PBE gives Hg2Zn5S6Se in R3m, No. 160 ((0001) biaxial strain, ε = -2.25%) an a-axis length of 3.875 Å, a lattice constant c of 70.25 Å, a calculated density of 5.449 g/cm^3, a mean NN distance of 2.385 Å, a shortest Hg–X distance (X in the first shell) of 2.520 Å and a maximum distance from Hg to its first-shell neighbors of 2.638 Å.
PBE predicts that L10 AuCu in P4/mmm (+2% biaxial strain in the (001) plane) (remark: doubtful: the k-mesh, or the interpolation on it, may be too coarse) has an a-axis length of 2.958 Å, a lattice constant c of 3.451 Å, a maximum distance from Cu to its first-shell neighbors of 2.958 Å and a (001) out-of-plane strain of -3.224 %. In the lab, unstrained AuCu (P4/mmm) shows a = 2.8, c = 3.67 Å (diffraction).
PBE predicts that Mg5ZnO6 in Cmmm has an a-axis length of 4.263 Å, a unit-cell edge length b of 12.79 Å, a lattice constant c of 4.263 Å, a calculated density of 4.041 g/cm^3 and a mean NN distance of 2.121 Å.
PBE+U gives calcium thallium vanadium oxide (CaTlVO4) in P2_12_12_1, No. 19 an a-axis length of 5.842 Å, a unit-cell edge length b of 7.718 Å and a lattice constant c of 10.15 Å.
PBE predicts that ordered ZnS0.5Se0.5 in P3m1, No. 156 ((0001) biaxial strain, ε = +0.5%) has an a-axis length of 3.965 Å, a lattice constant c of 6.462 Å, a calculated density of 4.563 g/cm^3, a mean NN distance of 2.395 Å, a shortest Se–X distance (X in the first shell) of 2.456 Å and a maximum distance from Se to its first-shell neighbors of 2.488 Å.
PBE+U predicts that rubidium iron zinc oxide (Rb2Fe2ZnO4) in C2/c, No. 15 has an a-axis length of 15.60 Å, a unit-cell edge length b of 6.757 Å, a lattice constant c of 5.803 Å and a conventional unit cell angle β of 101.3 deg.
PBE gives InAlNSb in P3m1, No. 156 (uniaxial [0001] strain of +2%) an a-axis length of 3.919 Å, a lattice constant c of 6.741 Å, a calculated density of 5.141 g/cm^3, a mean NN distance of 2.181 Å, a shortest N–X distance (X in the first shell) of 1.880 Å and a maximum distance from N to its first-shell neighbors of 1.880 Å.
PBEsol gives Cd2MnSeTe2 in Imm2 (-2% biaxial strain in the (001) plane) an a-axis length of 4.367 Å, a unit-cell edge length b of 4.377 Å, a lattice constant c of 19.06 Å, a calculated density of 5.598 g/cm^3, a mean NN distance of 2.661 Å and a shortest Mn–X distance (X in the first shell) of 2.522 Å.
PBE gives rhenium iron silicide (ReFe2Si7) in Cmcm, No. 63 an a-axis length of 3.065 Å, a unit-cell edge length b of 8.555 Å and a lattice constant c of 20.41 Å.
PBE gives boron nitride (BN) in F-43m, No. 216 (at a pressure of 6 GPa) an a-axis length of 3.607 Å, a calculated density of 3.513 g/cm^3, a mean NN distance of 1.562 Å, a shortest N–X distance (X in the first shell) of 1.562 Å, a maximum distance from N to its first-shell neighbors of 1.562 Å and a relative change in volume ΔV/V_0 of -1.551 %. Measurements on BN (cubic, zincblende, F-43m) at ambient pressure find a density of 3.48 g/cm³ (theoretical density). Measurements on BN (zincblende, F-43m) at ambient pressure find a = 3.611 Å.
PBE predicts that Sr2TlAsI2 in P-6m2 (+1.5% biaxial strain in the (0001) plane) has an a-axis length of 4.635 Å, a lattice constant c of 12.86 Å, a calculated density of 4.915 g/cm^3, a mean NN distance of 3.365 Å, a shortest Sr–X distance (X in the first shell) of 3.177 Å and a maximum distance from Sr to its first-shell neighbors of 3.583 Å.
r²SCAN predicts that niobium tungsten silicide (NbWSi4) in C2/m, No. 12 ((001) biaxial strain, ε = -2%) has an a-axis length of 8.439 Å, a unit-cell edge length b of 3.176 Å, a lattice constant c of 6.564 Å, a calculated density of 7.902 g/cm^3, a mean NN distance of 2.607 Å and a shortest Si–X distance (X in the first shell) of 2.602 Å.